DFT results

1. TlYNbO2 (space group P3): r2SCAN average volume per atom 18 Å^3/atom
2. Cu2Hg2O5 (space group P4_2/m): r²SCAN+rVV10 average volume per atom 12 Å^3/atom
3. Ni2PtO4 (space group Cmmm): r²SCAN+U average volume per atom 11 Å^3/atom
4. Ti2GeWN6 (space group P21/c): r2SCAN average volume per atom 12 Å^3/atom
5. AuGaZrO4 (space group P-1): r2SCAN average volume per atom 13 Å^3/atom
6. Fe2SBr2 (space group Pc): r²SCAN+rVV10 average volume per atom 22 Å^3/atom
7. Ag2TaSbO6 (space group R-3): r2SCAN average volume per atom 12 Å^3/atom
8. Mg3Mo (space group Cmcm): r2SCAN average volume per atom 19 Å^3/atom
9. Sr2CdAs2 (space group Cmc21): r²SCAN+rVV10 average volume per atom 29 Å^3/atom; vs measured: volume = 28.52 Å³/atom (150 K, diffraction)
10. Rh3SbTe5 (space group Pnma): r²SCAN+rVV10 average volume per atom 24 Å^3/atom
11. SrMo2O5 (space group P2/m): r2SCAN average volume per atom 12 Å^3/atom
12. Nb3InBi (space group P4mm): r²SCAN+rVV10 average volume per atom 21 Å^3/atom